* La4Sr3O9 [Cc, #9]: HSE06 hybrid DFT theoretical bandgap energy 5.34 eV
* L12 AuPd3 [Pm-3m, #221]: OFR2 theoretical bandgap energy 0.00 eV
* NdTe3 [Cmcm]: r2SCAN meta-GGA (remark: 4f levels left out) theoretical bandgap energy 0.00 eV
* AlGaN2 [Pna21, #33]: r2SCANh theoretical bandgap energy 4.38 eV
* Ba7Sr8VO32 [P1, #1]: r2SCAN0 theoretical bandgap energy 3.13 eV
* PtIr16Hf15La8 [P-4m2, #115]: r2SCAN meta-GGA theoretical bandgap energy 0.00 eV
* CdCu2SiSe2S2 [C2, #5]: HSE06 hybrid DFT theoretical bandgap energy 1.88 eV
* Ga16Pd7Sc6 [Fm-3m, #225]: r2SCAN meta-GGA theoretical bandgap energy 0.00 eV
* BaAgTe2 [P4/nmm]: HSE06 hybrid DFT theoretical bandgap energy 0.00 eV
* AgHg2BSe4 [Pmn21]: HSE06 hybrid DFT theoretical bandgap energy 1.02 eV
* Ag2K2GeS4 [Fddd, #70]: r2SCANh theoretical bandgap energy 2.81 eV
* Ti7Pb25O40 [P1, #1], spin-unpolarized: r2SCANh theoretical bandgap energy 2.60 eV
* Bi16Al31TiSb16 [C2, #5]: HSE06 hybrid DFT theoretical bandgap energy 1.34 eV
* perovskite lanthanum lutetium oxide: HSE06 hybrid DFT theoretical bandgap energy 6.33 eV; vs measured: optical gap = 5.6 eV (at an unstated temperature, on a single crystal)
* Bi16FeMg7Ca16 [P1, #1]: HSE06 hybrid DFT theoretical bandgap energy 0.97 eV
* zinc-blende calcium sulfide: HSE06 hybrid DFT theoretical bandgap energy 4.65 eV; vs measured: CaS (Fm-3m): band gap = 4.4 eV (indirect)
* Sc3TeS [P21/m]: HSE06 hybrid DFT theoretical bandgap energy 0.00 eV
* (NH4)2NaInF6 [Fm-3m]: DD-r2SCANH with spin-orbit coupling theoretical bandgap energy 11.23 eV
* Nb12AlGa3O36 [Cm, #8]: r2SCANh theoretical bandgap energy 3.92 eV
* HfGeS3 [Pnma, #62]: HSE06 hybrid DFT theoretical bandgap energy 1.69 eV
* MgAs2 [I4122]: HSE06 hybrid DFT theoretical bandgap energy 1.49 eV
* YRh4Ge6 [I-42m]: DFT-LDA theoretical bandgap energy 0.00 eV
* Hf7RhO16 [P1, #1]: r2SCAN meta-GGA theoretical bandgap energy 0.65 eV
* AuBiO2 [Cmcm, #63]: DD-RSH-CAM with spin-orbit coupling theoretical bandgap energy 1.74 eV
* SnPbCa2Te4 [P4/mmm, #123]: r2SCAN+rVV10 (remark: without spin-orbit coupling) theoretical bandgap energy 0.61 eV
* ZnSc2Se4 [Fd-3m]: an optimally tuned hybrid with spin-orbit coupling theoretical bandgap energy 1.28 eV; vs measured: band gap = 1.35 eV (powder, diffuse reflectance)
* NiMg2O3 [C2/m, #12]: r2SCAN+U+rVV10 theoretical bandgap energy 4.12 eV
* Al15WSb12As4 [R3m, #160]: HSE06 hybrid DFT theoretical bandgap energy 0.95 eV
* Nd2(C4H4O4)2(C2O4)·2H2O [P-1, #2]: HSE06 hybrid DFT (remark: 4f levels left out) theoretical bandgap energy 5.48 eV
* Al3Sr3N5 [P-1, #2]: HSE06 hybrid DFT theoretical bandgap energy 3.38 eV
* GaMg2CuSe4 [I-42m, #121]: HSE06 hybrid DFT theoretical bandgap energy 2.22 eV
* ZrSnSe4 [Imm2]: HSEsol theoretical bandgap energy 0.92 eV